Calculated properties

Cr5Co (space group Cmmm)
functional: WC
remark: doubtful
net magnetic moment μ: 0.45 μ_B/atom

Ag4IrPtNi2Al8 (space group Fmm2)
functional: r2SCAN meta-GGA
atomic volume: 15.0 Å³ per atom

Pb4SrSe4S (space group Immm, #71)
functional: DFT (PBEsol)
harmonic mean of the directional hole effective masses: 0.164 mₑ

Ga2In3P2As3 (space group R3m, #160)
functional: r2SCAN meta-GGA
atomic volume: 25.1 Å³ per atom

HfCs2F4Br2 (space group C2/m, #12), biaxially strained by +2% in the (001) plane
functional: HSE06 hybrid DFT
theoretical Eg (direct): 6.292 eV

Lu2ScAlO6 (space group C2/m)
functional: WC
average electron effective mass: 0.55 mₑ

Sc5Ge3 (space group P63/mcm, #193), (0001)-plane biaxial strain: +3%, cell clamped out of plane
functional: r2SCAN meta-GGA
remark: doubtful
strain energy per atom: 27.50 meV/atom

TaNbWMo (space group P4/nmm)
functional: DFT-LDA
remark: doubtful: it includes the strain energy of another functional's geometry
E − E(P4mm ordering): 2.183 meV/atom

GaCsSe3 (space group Cc, #9), applied [100]–[010] shear of +4.5%
functional: r2SCAN meta-GGA
theoretical Eg: 2.09 eV
measured: unstrained GaCsSe3 (monoclinic, one-dimensional chains with diselenide units, P21/c): band gap 2.17 eV (powder, UV/vis diffuse reflectance)

Mg3Cd3S4Se2 (space group P3m1), +1.5% biaxial strain in the (0001) plane
functional: GLLB-SC
average electron effective mass: 0.23 mₑ

Os2PuGe2 (space group I4/mmm, #139)
functional: DFT-LDA
atomic volume: 17.0 Å³ per atom

GaBN2 (space group C2/m, #12), constrained to the AlBN2 lattice
functional: r²SCAN+rVV10
mean nearest-neighbour distance: 1.527 Å
mean distance d_avg of the 3 nearest atoms from the Ga site: 1.786 Å